Q: What does MS-PBEl give for tetragonal ZnNb₅ (space group #123)?
A: The density of states within about 0.2 eV of the Fermi level is 1.023 states/eV per atom.

Q: What does DFT-PBEsol give for MgZn4Se4Te (space group R3m)?
A: The formation energy is -0.66 eV per atom.

Task: estimate the PBEsol+D3 result for triclinic C₂H₆N₁₀O₂ (space group #2).
Answer: volume 8.3 Å³ per atom
Measurements on it find a volume of 8.77 Å³/atom (298 K, diffraction).

Q: What does DFT-HSE06 give for orthorhombic PdGe₂ (space group #64) (+3% uniaxial strain along [001])?
A: The calculated band gap is 0.00 eV.

Q: What does MACE-MPA-0 (machine-learned potential) give for orthorhombic Cu₂BaO₃ (space group #65)?
A: The volume is 15.5 Å³ per atom.

Q: What does DFT-r2SCAN give for LuVF6 (space group Fm-3m)?
A: The spin polarisation near the Fermi level is 100 % and the largest spin moment on one atom is 1.882 μB.

Task: estimate the DFT-HSE06 result for trigonal NaGeBiTe₃ (space group #156).
Answer: formation energy -0.40 eV per atom

Task: estimate the DFT-HSE06 result for tetragonal GaAu₄Mg₃ (space group #123).
Answer: calculated band gap 0.00 eV

Q: What does DFT-r2SCAN give for rutile tantalum dioxide?
A: The lattice constant a is 4.961 Å, the lattice constant c is 2.856 Å, the density is 10.06 g/cm³ and the mean distance to the nearest neighbour is 2.004 Å.
In the lab, it shows a = 4.709, c = 3.065 Å (tetragonal) and a density of 10 g/cm³ (tetragonal, 298 K).

Task: estimate the DFT-HSE06 result for Zn6STe5 (space group P3m1) (-3% biaxial strain in the (10-10) plane).
Answer: calculated band gap 1.38 eV

Task: estimate the MACE-MPA-0 (machine-learned potential) result for Co4Ni3Ga (space group I4/mmm).
Answer: formation energy -0.05 eV per atom

Q: What does DD-r2SCANH give for K4Au2PBi (space group Amm2) (+2% uniaxial strain along [100])?
A: The calculated smallest direct gap is 1.857 eV.

Task: estimate the DFT-HSE06 result for cubic perovskite cesium cadmium fluoride.
Answer: calculated band gap 5.33 eV

Task: estimate the WC result for Ti6InGaN2 (space group P4/mmm) (remark: doubtful: the average over energy may be far from the value at the Fermi level itself, and can even change the other way).
Answer: density of states within about 0.2 eV of the Fermi level 0.969 states/eV per atom

Task: estimate the HSE06+D3 result for orthorhombic CClF₃ (chlorotrifluoromethane) (space group #36) (at 2 GPa).
Answer: calculated smallest direct gap 8.801 eV

Task: estimate the DFT-r2SCAN result for rhombohedral RuLiSe₃ (space group #148).
Answer: density 5.784 g/cm³, mean distance to the nearest neighbour 2.490 Å, lattice constant a 6.604 Å, lattice constant c 15.73 Å and mean distance from the Se site to its 5 nearest neighbours 2.683 Å

Task: estimate the DFT (LDA) result for tetragonal Pd₅YTe (space group #123).
Answer: reflectance at 589 nm 57.44 %, refractive index at 589 nm 2.788, extinction coefficient at 589 nm 3.443, refractive index at 193 nm 1.298 and extinction coefficient at 193 nm 1.889

Q: What does DFT-PBEsol give for orthorhombic AgCuSc₂Te₄ (space group #46)?
A: The calculated band gap is 0.36 eV.

Q: What does r2SCAN+D3(BJ)-ATM give for C3H6Cl6Si3 (space group P-1) (at 0.5 GPa)?
A: The hole mass (harmonic mean over directions) is 2.754 m_e.

Q: What does PET-MAD-S 1.6 (machine-learned potential) give for monoclinic La₄H₁₁F (space group #8)?
A: The volume is 12.5 Å³ per atom.

Task: estimate the EAM (force field) result for hexagonal AlCo₅ (space group #189) (remark: without LO-TO splitting).
Answer: highest zone-center phonon 391 cm⁻¹

Q: What does DSH give for CIN (space group P4/nmm) (on the lattice of CBrN)?
A: The calculated smallest direct gap is 7.061 eV.

Task: estimate the DFT-HSE06 result for tetragonal SnSrNa₂Se₄ (space group #121) (remark: doubtful: it includes the strain energy of another functional's geometry).
Answer: formation energy -1.20 eV per atom

Task: estimate the PBEsol+DMFT result for cubic FePt (iron platinum) (space group #221) (remark: not the ground state).
Answer: largest lasting moment of a d shell in the paramagnet 2.829 μB and largest instantaneous moment of a d shell 2.969 μB